{"formula": "cristobalite-type BAsO4", "sg": "I-4, no. 82", "xc": "r2SCAN+rVV10", "electrons' distance to the next band at their edge [eV]": 2.98, "holes' least distance to the next band, among the states near their edge [eV]": 0.00, "hole mass in the lightest direction [mₑ]": 2.55, "hole mass in the heaviest direction [mₑ]": 3.39, "distance from the holes' edge to the other spin's [eV]": 0.00, "holes' distance to the next band at their edge [eV]": 0.30}
{"formula": "CsCl-type ScAg", "case": "(110) surface", "xc": "RPBE", "adsorption energy of S by RPBE [eV]": -2.706}
{"formula": "Cs3Bi7Se12", "sg": "Cm", "xc": "HSE06", "calculated least direct gap [eV]": 1.16, "calculated band gap with spin-orbit coupling [eV]": 0.58}
{"formula": "Bi2MgO5", "sg": "Pbca, no. 61", "case": "V_Bi^{×} center", "xc": "r2SCAN", "change of the net moment by a vacancy [μB]": 1}
{"formula": "BaTbAgS3", "sg": "C2/m, no. 12", "xc": "derived from a search for surface states (r2SCAN)", "remark": "4f levels left out", "share of the crystal's semilocal gap that the face keeps [%]": 100}
{"formula": "tetradymite-type Sb2Te2Se", "case": "V_Se^{×} center, Se-rich", "xc": "r2SCAN+rVV10", "formation energy [eV]": 2.1}
{"formula": "Cs2GeI4", "sg": "I4/mmm, no. 139", "xc": "r2SCAN+rVV10", "density [g/cm³]": 4.36, "energy above competing phases [meV/atom]": 14, "cohesive energy [eV/atom]": 2.80}
{"formula": "Sr2CuGeSi2", "sg": "Fmmm, no. 69", "case": "(012) surface", "xc": "PBEsol", "surface energy [J/m²]": 0.9}
{"formula": "CaPtCu", "sg": "Imma, no. 74", "case": "(011) surface", "xc": "PBEsol", "work function [eV]": 3.1}
{"formula": "Ag2MgGeTe4", "sg": "I-42m, no. 121", "xc": "r2SCAN+rVV10", "volume [Å³ per atom]": 31}
{"formula": "HfZr5N5", "sg": "C2/m, no. 12", "case": "single silicon impurity atom", "xc": "r2SCAN", "heat of solution of Si [eV]": 1.54, "heat of solution of Si at saturation [eV]": 3.67, "change of volume by one atom of Si [Å³]": 15.6}
{"formula": "ordered In0.75Ga1.25O3", "sg": "Cm, no. 8", "xc": "r2SCAN", "shear modulus [GPa]": 62, "Young's modulus [GPa]": 165}
{"formula": "Ti2NbSi", "sg": "Cmcm, no. 63", "case": "(130) surface", "xc": "r2SCAN", "surface energy [J/m²]": 2.2}
{"formula": "Ag3Sb", "sg": "Pmmn, no. 59", "case": "(100) surface", "xc": "r2SCAN", "work function [eV]": 4.3}
{"formula": "Ni16Ti7SbO32", "sg": "P-43m, no. 215", "xc": "PBEsol", "bulk modulus [GPa]": 196}
{"formula": "Tl2Cu2SnTe4", "sg": "Ibam, no. 72", "xc": "r2SCAN+rVV10", "formation energy [eV per atom]": -0.2}
{"formula": "TiIrGe", "sg": "Pnma, no. 62", "xc": "r2SCAN", "density [g/cm³]": 11.37, "energy above competing phases [meV/atom]": -74, "cohesive energy [eV/atom]": 6.01, "states at Fermi level [per eV per atom]": 0.77}
{"formula": "Mg8BeZn7Si16As32", "sg": "I-4, no. 82", "xc": "r2SCANh", "volume [Å³ per atom]": 22}
{"formula": "AlB2-type MnB2", "xc": "r2SCAN", "volume [Å³ per atom]": 8, "experimental value": "volume 7.93 Å³/atom (diffraction)"}
{"formula": "Zr2CuSb3", "sg": "P-4m2, no. 115", "xc": "r2SCAN", "bulk modulus [GPa]": 98}
{"formula": "AgCuGa2O4", "sg": "P-6m2, no. 187", "case": "Fe_i center", "xc": "the study of a defect (r2SCAN, against HSE06's band edges)", "defect's formation energy in mid-gap, under the growth that favours it [eV]": 4.29, "interstitial's formation energy in mid-gap, from its element [eV]": 2.23}
{"formula": "Zr5Pb3Sn", "sg": "P63/mcm, no. 193", "xc": "r2SCAN", "bulk modulus [GPa]": 104}
{"formula": "CoZr15O32", "sg": "P1, no. 1", "xc": "PBE0", "formation energy [eV per atom]": -3.4}
{"formula": "Sr2Pd12Si7", "sg": "P-6", "xc": "r2SCAN", "net magnetic moment [μB per atom]": 0.0}